Computed values

As measured, GaP (F-43m) has a longitudinal speed of sound of 6.32 km/s (298 K), a transverse speed of sound of 3.75 km/s and a Debye temperature of 446 K (sphalerite).
Q: What does DFT-PBEsol give for zinc-blende gallium phosphide?
A: The longitudinal sound speed in the polycrystalline material is 6.123 km s⁻¹, the vt (polycrystal) is 3.574 km s⁻¹ and the Debye temperature ΘD from the average sound velocity is 434.2 K.

Q: What does PET-OMAD-S (machine-learned potential) give for nickel arsenic sulfide in P213?
A: The longitudinal sound speed in the polycrystalline material is 5.755 km s⁻¹, the vt (polycrystal) is 3.230 km s⁻¹ and the Debye temperature ΘD from the average sound velocity is 436.2 K.

Task: estimate the DFT-PBEsol result for ordered GaSb0.25P0.75 in P-43m.
Answer: longitudinal sound speed in the polycrystalline material 5.363 km s⁻¹, vt (polycrystal) 3.117 km s⁻¹ and Debye temperature ΘD from the average sound velocity 367.4 K

As measured, ZrNiSn (F-43m) has a Debye temperature of 398 K (from elastic constants, speeds of sound).
Task: estimate the PET-OMAD-S (machine-learned potential) result for half-Heusler ZrNiSn in F-43m.
Answer: longitudinal sound speed in the polycrystalline material 5.228 km s⁻¹, vt (polycrystal) 2.954 km s⁻¹ and Debye temperature ΘD from the average sound velocity 369.0 K

Q: What does DFT-PBEsol give for AlB2N3 in I-4m2 (biaxially strained by +1.6% in the (001) plane)?
A: The longitudinal sound speed in the polycrystalline material is 12.97 km s⁻¹, the vt (polycrystal) is 8.025 km s⁻¹ and the Debye temperature ΘD from the average sound velocity is 1350 K.

Task: estimate the PET-OMAD-S (machine-learned potential) result for pyrite-type NiAs2 in Pa-3.
Answer: longitudinal sound speed in the polycrystalline material 5.115 km s⁻¹, vt (polycrystal) 2.687 km s⁻¹ and Debye temperature ΘD from the average sound velocity 358.1 K

Experimentally, Pt (Fm-3m) has a longitudinal speed of sound of 3.96 km/s (298 K), a transverse speed of sound of 1.67 km/s (298 K) and a Debye temperature of 230 K (fcc).
Task: estimate the MACE-MPA-0 (machine-learned potential) result for platinum in Fm-3m.
Answer: longitudinal sound speed in the polycrystalline material 3.913 km s⁻¹, vt (polycrystal) 1.543 km s⁻¹ and Debye temperature ΘD from the average sound velocity 207.9 K

Q: What does DFT-PBEsol give for ordered Hf0.25Ti0.75N in Pm-3m?
A: The longitudinal sound speed in the polycrystalline material is 8.315 km s⁻¹, the vt (polycrystal) is 4.902 km s⁻¹ and the Debye temperature ΘD from the average sound velocity is 752.9 K.